crystal & symmetry & system & functional & theoretical E_gap [eV] & experimental value \\
\hline
orthorhombic Cr2NiB2 & Immm, #71 & - & DFT-HSE06 & 0.00 & - \\
RbCrVCl6 & P312 & - & DFT-HSE06 & 1.66 & - \\
orthorhombic In3GaAl2Sb6 & C222, #21 & - & DFT-HSE06 & 0.83 & - \\
monoclinic Mo2WCo3AlGe2 & Pm, #6 & - & DFT-HSE06 & 0.00 & - \\
orthorhombic RuCrAs2 & Pmc21, #26 & - & v2-sregTM & 0.00 & - \\
monoclinic In3Ga4P6As & Cm, #8 & - & DFT-r2SCAN & 1.37 & - \\
COTe & R3m & +2% uniaxial strain along [11-20] & rVV10 & 2.43 & - \\
Y6In3O2 & I4/mmm & +0.8% biaxial strain in the (001) plane & HISS & 0.00 & - \\
triclinic C11H15CuCl2N2O2 & P1, #1 & - & PBEsol0 & 2.17 & - \\
trigonal SrMgZnF6 & P312, #149 & - & DFT-HSE06 & 7.74 & - \\
monoclinic Ta2TiO6 & C2/m, #12 & C2/m order with 67% unlike pairs & DFT (LDA) & 0.00 & - \\
rhombohedral Zn2Sc3AlO8 & R-3m, #166 & on the lattice of Zn2Ga3AlO8 & DFT-PBEsol & 3.53 & - \\
orthorhombic Ru5Ge & Cmmm, #65 & - & DFT-PBEsol & 0.00 & - \\
tetragonal CrGeAl2 & I4/mmm, #139 & +5.4% shear strain between [100] and [001] & DFT-PBEsol & 0.00 & - \\
orthorhombic HgVS2 & Pmc21, #26 & spins ferromagnetic & HISS & 0.00 & - \\
hexagonal Mg2Ga & P-62c, #190 & - & DFT-HSE06 & 0.00 & - \\
trigonal Rh5PtNi4 & P3m1, #156 & -3.6% uniaxial strain along [0001], other dimensions held & HSE12 & 0.00 & - \\
monoclinic ordered VRhAs0.75P0.25 & Pm, #6 & on the lattice of Nb4Rh4As3P & DFT-r2SCAN & 0.00 & - \\
orthorhombic FeAlSi2 & Cmcm, #63 & +1.5% uniaxial strain along [001] & TPSS & 0.00 & - \\
rhombohedral CdSnO3 & R-3c, #167 & -2% biaxial strain in the (0001) plane & DFT-r2SCAN & 1.66 & unstrained CdSnO3 (Pnma): band gap 3.0 eV (powder) \\
monoclinic ZnTi2Te4 & C2/m, #12 & - & HSEsol+SOC & 0.00 & - \\
rhombohedral Sn3AsO4F3 & R3, #146 & - & DFT-HSE06 & 4.29 & - \\
C22H12Se4 & P-1 & - & HSE06+D3(BJ) & 2.20 & - \\
Ta2Pd4Hg3 & C2/m & on the lattice of Ta2Pd4Au3 & DFT (LDA) & 0.00 & - \\
tetragonal BaSc4Ga5 & P4/mmm, #123 & - & DFT-HSE06 & 0.00 & - \\
monoclinic Hf2Te3SeCl4 & Cm, #8 & - & HSE06+D3 & 1.10 & - \\
monoclinic LuNiF5 & C2/c, #15 & - & DFT-HSE06 & 6.09 & - \\
hexagonal Xe & P63/mmc, #194 & -3.6% biaxial strain in the (0001) plane & TASK & 9.97 & unstrained Xe (Fm-3m): optical gap 8.37 eV (n=1 exciton in vacuum-ultraviolet absorption) \\
Sc2BiSbS6 & Cm & on the lattice of Sc2BiSbSe6 & HSE06+D3(BJ) & 1.88 & - \\
Lu2C2N4O & C2/c & -1.5% biaxial strain in the (001) plane & mBJ & 4.88 & - \\
trigonal ordered Hg0.25Zn0.75S & P3m1, #156 & -2% biaxial strain in the (0001) plane & GW (G₀W₀@r²SCAN) & 1.84 & - \\
W2CoRh & P1 & P1 order with 50% unlike pairs & DFT-PBEsol & 0.00 & - \\